Simulation summary

crystal  symmetry  system  theory  remark  result  measured
RhPt2(0001)  P-3m1, No. 164  film thickness 20.4 Å  PET-OMat-S (machine-learned potential)  -  surface energy 1.32 J/m2  -
zinc silicate phase II  -  neutral silicon vacancy (V_{Si}), 28-atom supercell  PBEsol  -  mean outward shift of the defect site's first shell of neighbours 0.161 Å; largest shift of a host atom 0.393 Å  -
PbSiGe2  R3m, No. 160  neutral lead vacancy (V_{Pb}), relative to the pure elements, supercell of 28 atoms  PBE  -  formation energy 0.32 eV  -
alpha-AgGaO2  R-3m  (11-20) surface, 4.5 Å film  HSE06@PBE  -  calculated band gap 2.11 eV  bulk AgGaO2 (R-3m): optical gap = 2.38 eV (optical onset)
alpha-PbO2-type GeO2  Pbcn  (001) surface, 9.6 Å film  HSE06@PBE  -  calculated smallest direct gap 4.174 eV  bulk GeO2 (rutile, P42/mnm): band gap = 4.68 eV
GeSi2C2Sn  P3m1, No. 156  bismuth-for-tin substitution (Bi_{Sn}) (site 2 of 2), 25% Bi doping  r2SCAN  doubtful  density of states within about 0.4 eV of the Fermi level 0.147 states/eV per atom  -
InAs  P3m1  Te substituting for As, 1 in 18  PBEsol  -  calculated gap between filled and empty levels 0.000 eV  -
inverse perovskite Ba3PbO  Pm-3m  -  PBE  doubtful  volume 33.5 Å³/atom  volume = 32.54 Å³/atom (diffraction)